Simulation summary

As measured, unstrained Te (P3121) has a volume of 34.00 Å³/atom (diffraction). According to r²SCAN, trigonal Te in P3121 (+2% (0001) biaxial strain) has an atomic volume of 37.5 Å^3/atom.
At the MEAM (force field) level, orthorhombic Fe4Co3Ni in Cmmm (-1.5% (001) biaxial strain) shows an atomic volume of 11.4 Å^3/atom.
At the GFN1-xTB (tight binding) level, orthorhombic ordered AlAs0.75Sb0.25 in Pmm2 (-2.4% (100) biaxial strain) shows an atomic volume of 22.0 Å^3/atom.
At the GFN1-xTB (tight binding) level, trigonal InGa4AlN6 in P3m1 shows an atomic volume of 13.5 Å^3/atom.
According to GGA-PBE, Pb2HfTiO6 in P4mm (+0.8% biaxial strain in the (001) plane) has a direction-averaged hole mass mh (harmonic mean) of 0.565 mₑ, a strain-induced change in total energy of 0.798 meV/atom and a half-trace of the in-plane stress tensor (compression negative) of 1.217 GPa.
Experiment gives NbN (P-6m2) at ambient pressure a volume of 10.44 Å³/atom (diffraction). According to PET-OMAD-S (machine-learned potential), WC-type NbN (at 6 gigapascals) has an atomic volume of 10.5 Å^3/atom.
According to GGA-PBE, hexagonal Li2NdMn3 in P6/mmm (remark: 4f levels left out) has a computed band gap on the k-point mesh, which may exceed the true gap (0 if below 0.1 eV) of 0.00 eV.
At the PET-OMAD-S (machine-learned potential) level, Li3Sb in Fm-3m (remark: without LO-TO splitting) shows a highest Γ-point phonon frequency of 345 cm^-1.
In the lab, unstrained NaF (Fm-3m) shows a volume of 12.44 Å³/atom (303 K, diffraction). According to GGA-PBE, B1 NaF (+2% (111) biaxial strain) has an atomic volume of 13.3 Å^3/atom.
At the GW (G0W0@LDA) level, orthorhombic TiSiO4 in Cmmm shows a computed direct gap Eg,dir of 2.869 eV.
At the HSE06@PBE level, a 2D form of Sb2Te3 (ΔL/L0 = +4% along the in-plane direction orthogonal to a shortest lattice vector, other dimensions clamped) shows a computed band gap of 1.08 eV.
At the PW91 level, trigonal GaAl2NAs2 in P3m1 shows a DOS near EF (about ±0.2 eV) of 0.074 states/eV per atom.
At the GGA-PBE level, GeTi3O8 in Pmmm shows a conduction-band effective mass of 0.56 mₑ.
According to rev-vdW-DF2, rhombohedral Ta3WC4 in R-3m (+1% uniaxial deformation along [0001]) has a DOS near EF (about ±0.2 eV) of 0.341 states/eV per atom.
According to PET-MAD-S 1.6 (machine-learned potential), monoclinic ordered Mg0.5Zn0.5O in Cm (+4.5% shear deformation between [100] and [010]) has a strain-induced change in total energy of 3.505 meV/atom and a shear stress σs of 2.073 GPa.
At the SevenNet-0 (machine-learned potential) level, trigonal ordered Sn0.875Si0.125 in P3m1 (-1.5% (0001) biaxial strain) shows an atomic volume of 33.7 Å^3/atom.
At the r²SCAN level, MnFeCo3Ni3 in P-4m2 (-3% biaxial strain in the (001) plane, other dimensions held) shows a DOS near EF (about ±0.2 eV) of 0.617 states/eV per atom, a degree of spin polarisation around EF of -51.32 %, a maximum local spin moment of 3.495 μ_B, a strain-induced change in total energy of 30.64 meV/atom and a half-trace of the in-plane stress tensor (compression negative) of -15.62 GPa.
At the HSE06@PBE level, monoclinic HfSn2N4 in Pm (using the GeSn2N4 cell parameters) shows a computed direct gap Eg,dir of 2.058 eV.
Experiment gives unstrained ZrSiO4 (amorphous) a band gap of 6.0 eV. At the revPBE level, ZrSiO4 in P21 (on the lattice of ZrTiO4) shows a computed band gap of 3.99 eV.
At the PBE+D3(BJ) level, trigonal ordered GeS0.5Se1.5 in P3m1 shows a formation energy of -0.19 eV/atom.
In experiments on unstrained CuZr2 (I4/mmm), the volume is 19.33 Å³/atom (diffraction). According to GGA-PBEsol, monoclinic CuZr2 in C2/m (-1.2% (010) biaxial strain) has an atomic volume of 18.6 Å^3/atom.
In the lab, unstrained CuInSe2 (I-42d) shows a volume of 24.26 Å³/atom (diffraction). According to GGA-PBE, chalcopyrite CuInSe2 in I-42d (+3% uniaxial strain along [110]) has an atomic volume of 25.7 Å^3/atom.
At the PBE+D3(BJ) level, hexagonal ScB2Sb3 in P-6m2 (using the AlB2Sb3 cell parameters) shows a mean nearest-neighbour distance of 2.310 Å and an average Sc-site bond length (first coordination sphere) of 2.311 Å.
According to GGA-PBEsol, cubic Co2BeGa in Fm-3m has a mass density of 8.102 g/cm^3, a mean nearest-neighbour distance of 2.356 Å, a lattice constant a of 5.442 Å and an average of the 8 shortest interatomic distances from the Be site of 2.356 Å.
According to GFN1-xTB (tight binding), SnSi4 in Cm (-1.2% biaxial strain in the (001) plane) has a strain-induced change in total energy of 3.273 meV/atom and a half-trace of the in-plane stress tensor (compression negative) of -1.802 GPa.
At the GGA-PBEsol level, monoclinic Ta2W2MoN5 in C2 shows an atomic volume of 10.3 Å^3/atom.
In the lab, CaTiO3 (Pnma) shows a volume of 11.18 Å³/atom (diffraction). According to rSCAN, cubic CaTiO3 in Pm-3m has an atomic volume of 11.4 Å^3/atom.
According to MACE-MPA-0+D3(BJ) (machine-learned potential), La2Ag2Zr3O10 in I4/mmm has a wavenumber of the lowest-lying optical phonon at the Brillouin zone centre (negative if imaginary) of -157.3 cm^-1.
At the r²SCAN level, NiAs-type NiBi (ε = +2% along [0001], all other strain components zero) (remark: without LO-TO splitting) shows a highest Γ-point phonon frequency of 190 cm^-1.
At the PET-OMat-S (machine-learned potential) level, cubic Co3NiTi4 in Im-3m shows an isotropic shear modulus μ (Hill approximation) of 38.38 GPa, a Young's modulus E in the Hill approximation of 106.2 GPa, a C11 of 179.2 GPa, a C12 of 136.9 GPa, a C44 of 57.19 GPa and a ν_VRH of 0.383.
According to GGA-PBEsol, trigonal CdHgSTe in P3m1 (-1.5% (0001) biaxial strain) has a strain-induced change in total energy of 3.415 meV/atom and a half-trace of the in-plane stress tensor (compression negative) of -1.185 GPa.
According to LDA, LaScAl2O6 in Imm2 has a computed band gap of 3.67 eV.